Calculated properties

B1 In2 O12 P3 [P6$_3$/m] by vdW-DF2 → volume 13.3 Å³ per atom; vs experiment: volume 12.42 Å³/atom (293 K, diffraction)
C14 TiCr2 [P63/mmc] by HSE06+D3 → volume 12.8 Å³ per atom; vs experiment: volume 14.05 Å³/atom (diffraction)
intermetallic ZrIrSn [P$\bar{6}$2c] by r2SCAN+D4 → volume 19.1 Å³ per atom; vs experiment: ZrIrSn (P-62m): volume 18.88 Å³/atom (diffraction)
rock-salt EuS [Fm-3m] by revPBE → volume 26.0 Å³ per atom; vs experiment: volume 26.58 Å³/atom (diffraction)
Tl3AsSe3 [R3m] by DFT (PBEsol) → volume 27.8 Å³ per atom; vs experiment: volume 28.50 Å³/atom (diffraction)
Cs2PdSe8 [I41/acd] by optB86b-vdW → volume 32.6 Å³ per atom
A15 Cr$_3$Ga by HSE06+D3 → volume 14.6 Å³ per atom; vs experiment: volume 12.58 Å³/atom (diffraction)
B4 K2 O7 [P$\bar{1}$] by DFT (PBEsol) → volume 12.0 Å³ per atom; vs experiment: volume 11.92 Å³/atom (diffraction)
rhombohedral Bi by HSE06 hybrid DFT → volume 36.0 Å³ per atom; vs experiment: volume 35.38 Å³/atom (diffraction)
yttrium nickel carbide (YNiC$_2$) [Amm2] by BLYP → volume 12.8 Å³ per atom
intermetallic MgCu$_2$ [Fd$\bar{3}$m] by OFR2 → volume 13.8 Å³ per atom; vs experiment: volume 14.42 Å³/atom (diffraction)
rhenium phosphide (Re$_2$P) [Pnma] by revTPSS → volume 13.4 Å³ per atom; vs experiment: volume 13.62 Å³/atom (diffraction)
Ir3Ge7-type Mo$_3$Sb$_7$ by r2SCAN meta-GGA → volume 22.3 Å³ per atom
C15 HoPt$_2$ by PBE0 → volume 18.3 Å³ per atom; vs experiment: volume 18.19 Å³/atom (diffraction)
In1 P2 Se6 Tl1 [P$\bar{1}$] by DFT (PBE) (remark: it relaxed far from the starting structure) → volume 31.0 Å³ per atom; vs experiment: volume 26.06 Å³/atom (175 K, diffraction)
C15 GdIr$_2$ by HSE06 hybrid DFT → volume 17.9 Å³ per atom; vs experiment: volume 17.93 Å³/atom (diffraction)
bismuth magnesium vanadium oxide (BiMg$_2$VO$_6$) [Pnma] by DFT (PBE) → volume 13.7 Å³ per atom
K2 O5 Si2 [Cc] by rev-vdW-DF2 → volume 15.3 Å³ per atom; vs experiment: volume 15.15 Å³/atom (150 K, diffraction)
CeRu4P12 [Im-3] by MS2 → volume 15.2 Å³ per atom
α-Ta$_2$C by AM05 → volume 13.6 Å³ per atom; vs experiment: volume 13.77 Å³/atom (293 K, diffraction)
B2 O10 Pb4 S1 [P2$_1$/c] by r2SCAN0 → volume 14.6 Å³ per atom; vs experiment: volume 14.55 Å³/atom (294 K, diffraction)
zircon-type DyVO$_4$ by r2SCAN0 → volume 13.0 Å³ per atom; vs experiment: volume 13.34 Å³/atom (diffraction)
beta-Ag2Te [P21/c] by r2SCAN+D3 → volume 22.4 Å³ per atom; vs experiment: volume 22.58 Å³/atom (295 K, diffraction)
niobium silicide (Nb$_5$Si$_3$) [I4/mcm] by DFT (PBE) → volume 16.2 Å³ per atom; vs experiment: volume 16.03 Å³/atom (diffraction)
Cr2 O4 Si1 [Fddd] by r2SCAN+rVV10 → volume 10.7 Å³ per atom; vs experiment: volume 10.89 Å³/atom (diffraction)
cesium silver fluoride (Cs$_2$AgF$_4$) [Cmce] by vdW-DF2 → volume 22.9 Å³ per atom; vs experiment: Cs2AgF4 (I4/mmm): volume 21.27 Å³/atom (diffraction)
Na2SO3 [P-3] by r2SCAN meta-GGA → volume 13.1 Å³ per atom; vs experiment: volume 13.10 Å³/atom (diffraction)
2-MnP4 [P-1] by r2SCAN meta-GGA → volume 14.6 Å³ per atom; vs experiment: volume 14.61 Å³/atom (diffraction)
potassium molybdenum oxide (K$_2$Mo$_2$O$_7$) [P$\bar{1}$] by DFT-LDA → volume 14.6 Å³ per atom; vs experiment: volume 15.79 Å³/atom (diffraction)
L12 Zr$_3$Al by HSE06 hybrid DFT → volume 20.9 Å³ per atom; vs experiment: volume 21.18 Å³/atom (diffraction)
cubic Laves phase LaPt$_2$ by PBE+D3 → volume 19.6 Å³ per atom; vs experiment: volume 19.63 Å³/atom (diffraction)
As1 Na1 Se2 [Pbca] by MS2 → volume 26.5 Å³ per atom; vs experiment: volume 26.13 Å³/atom (diffraction)